Calculated properties

Sc3IrCu2Al3 [P-62m]
functional: DFT (r2SCAN)
dip position in the reflection spectrum: 420 nm
reflectance at the dip minimum: 39 %

CaPt2ZnAl [I-4m2]
functional: DFT (r2SCAN)
reflectance at a wavelength of 450 nm: 51 %
reflectance at a wavelength of 550 nm: 59 %
reflectance at a wavelength of 633 nm: 63 %
reflectance at a wavelength of 650 nm: 61 %

Cu2Ga9Y3 [Immm, No. 71]
functional: DFT (r2SCAN)
dip position in the reflection spectrum: 440 nm
reflectance at the dip minimum: 57 %

Sr2SnO4 [Cmce]
functional: hybrid DFT (HSE06)
computed min. direct gap: 4.72 eV
computed SOC-corrected band gap: 4.61 eV
computed minimum direct band gap with spin-orbit coupling: 4.72 eV
measured: optical gap = 4.6 eV (roughly, at an unstated temperature, by optical absorption)

Li2N4NpU [I-4m2, No. 119]
functional: DFT (r2SCAN)
electron effective mass in the ab plane: 8.1 m_e
electron m* (∥ c): 11 m_e

LaO6SbSr2 [Fm-3m, No. 225]
functional: DFT (r2SCAN)
energy above hull (E_hull): 104 meV atom⁻¹
E_coh: 5.46 eV per atom
theoretical density: 5.62 g/cm^3
formation energy with SOC: -2.744 eV per atom
measured: density = 5.91 g/cm³ (cubic)

AlGePd6 [P4/mmm, No. 123]
functional: DFT (r2SCAN)
number of electrons in occupied 4p states per Ge atom: 2.5
DOS-weighted average of E − EF over occupied Ge 4p states: -4.33 eV

CLa4Zn [C2/c, No. 15]
functional: DFT (r2SCAN)
V/N: 29.8 A^3/atom